Computed values

Q: What does MS2 give for alpha-MnMoO₄?
A: The lattice constant a is 10.463 Å, the lattice constant b is 9.470 Å, the lattice constant c is 7.133 Å and the cell angle β is 106.72 degrees.
In experiments on it, a = 10.469, b = 9.516, c = 7.143 Å (single crystal, single-crystal X-ray diffraction, on the paper's own axes).

Task: estimate the SCAN result for Mg3Al2Si3O12 in Ia-3d.
Answer: lattice constant a 11.415 Å
When Mg3Al2Si3O12 (Ia-3d) is measured, a = 11.459 Å (garnet, 298 K, X-ray diffraction).

Task: estimate the r²SCAN result for Cs2Hg3S4 in Ibam.
Answer: lattice constant a 6.333 Å, lattice constant b 11.778 Å and lattice constant c 14.536 Å
Experimentally, it has a = 6.278, b = 11.601, c = 14.431 Å (293 K, diffraction, on the paper's own axes).

Q: What does HSE06 give for NiPS3 in C2/m?
A: The lattice constant a is 5.850 Å, the lattice constant b is 10.132 Å, the lattice constant c is 7.516 Å and the cell angle β is 105.92 degrees.
Experiment gives it a = 5.808, b = 10.095, c = 6.63 Å (powder X-ray diffraction, on the paper's own axes).

Q: What does r²SCAN+D3 give for Sb2O5 in C2/c?
A: The lattice constant a is 12.658 Å, the lattice constant b is 4.788 Å, the lattice constant c is 5.431 Å and the cell angle β is 103.84 degrees.
In the lab, it shows a = 12.65, b = 4.78, c = 5.42 Å (powder, X-ray diffraction, on the paper's own axes).

Task: estimate the SCAN result for Ir3Ge7-type Mo₃Sb₇.
Answer: lattice constant a 9.560 Å
In the lab, it shows a = 9.559 Å (cubic Ir3Ge7-type, single crystal, X-ray diffraction).

Q: What does BEEF-vdW give for Tl₃VS₄ in No. 217?
A: The lattice constant a is 7.781 Å.
Experimentally, it has a = 7.504 Å (diffraction).

Task: estimate the rev-vdW-DF2 result for cubic perovskite KMnF₃ in No. 221.
Answer: lattice constant a 4.193 Å
In the lab, it shows a = 4.182 Å (cubic perovskite, X-ray diffraction).

Task: estimate the OFR2 result for OsGe₂ in No. 12.
Answer: lattice constant a 8.970 Å, lattice constant b 3.106 Å, lattice constant c 7.667 Å and cell angle β 119.19 degrees

Q: What does HSE06 give for NbBr₅ in No. 2?
A: The lattice constant a is 7.252 Å, the lattice constant b is 7.815 Å, the lattice constant c is 10.201 Å, the cell angle α is 110.03 degrees, the cell angle β is 90.46 degrees and the cell angle γ is 116.33 degrees.

Task: estimate the optB86b-vdW result for calcite-type GaBO₃ in No. 167.
Answer: lattice constant a 4.610 Å and lattice constant c 14.254 Å
When it is measured, a = 4.571, c = 14.192 Å (single crystal, 293 K, single-crystal X-ray diffraction).

Q: What does GGA-PBE give for A-type Pr2O3 in P-3m1?
A: The lattice constant a is 3.897 Å and the lattice constant c is 6.134 Å.
Measurements on it find a = 3.859, c = 6.008 Å (trigonal).

Task: estimate the PBE+D3 result for cubic BaSnO3 in Pm-3m.
Answer: lattice constant a 4.149 Å
Experiment gives it a = 4.117 Å (cubic).

Q: What does r²SCAN+rVV10 give for olivine Co₂SiO₄?
A: The lattice constant a is 10.184 Å, the lattice constant b is 5.952 Å and the lattice constant c is 4.776 Å.
Measurements on Co2SiO4 (Pnma) find a = 10.302, b = 6.003, c = 4.782 Å (diffraction, on the paper's own axes).

Task: estimate the revPBE+D3 result for CsBa2SnS4Cl in P21/c.
Answer: lattice constant a 10.015 Å, lattice constant b 8.849 Å, lattice constant c 12.495 Å and cell angle β 91.08 degrees

Task: estimate the r²SCAN+U result for LaNiO₂ in No. 123.
Answer: lattice constant a 3.984 Å and lattice constant c 3.339 Å
Experiment gives LaNiO2 (P4/mmm) a = 3.958, c = 3.363 Å (infinite-layer tetragonal, 300 K, powder XRD).

Task: estimate the BLYP result for CsGdHgSe₃ in No. 63.
Answer: lattice constant a 4.465 Å, lattice constant b 16.830 Å and lattice constant c 11.530 Å
Experiment gives it a = 4.238, b = 15.73, c = 11.011 Å (153 K, diffraction, on the paper's own axes).

Task: estimate the revPBE+D3 result for β-brass (CuZn).
Answer: lattice constant a 2.885 Å
In experiments on it, a = 2.94 Å (β', B2, phase below 450 °C).

Task: estimate the r²SCAN+D3 result for LaVO₄ in No. 14.
Answer: lattice constant a 6.704 Å, lattice constant b 7.264 Å, lattice constant c 8.372 Å and cell angle β 125.81 degrees
When LaVO4 (P21/c) is measured, b = 7.281, c = 6.722 Å (monoclinic (monazite type), powder, P21/n setting, XRD reference data, on the paper's own axes).

Task: estimate the B3LYP result for L21 Pd₂HfIn.
Answer: lattice constant a 6.644 Å
As measured, it has a = 6.53 Å (polycrystal, powder XRD).

Task: estimate the revTPSS result for LaPd₂As₂ in No. 139.
Answer: lattice constant a 4.278 Å and lattice constant c 10.439 Å

Task: estimate the BEEF-vdW result for Pd3Si in Pnma.
Answer: lattice constant a 5.934 Å, lattice constant b 7.674 Å and lattice constant c 5.324 Å
As measured, Pd3Si (Pnma) has a = 5.735, b = 7.555, c = 5.26 Å (diffraction, on the paper's own axes).

Task: estimate the r²SCANh result for TiAu₂ in No. 139.
Answer: lattice constant a 3.426 Å and lattice constant c 8.596 Å
Measurements on it find a = 3.419, c = 8.514 Å (C11b).

Task: estimate the r²SCAN+rVV10 result for alpha-BaZn2As2 in Pnma.
Answer: lattice constant a 9.952 Å, lattice constant b 4.228 Å and lattice constant c 10.832 Å
In the lab, it shows a = 10.01, b = 4.246, c = 10.91 Å (diffraction, on the paper's own axes).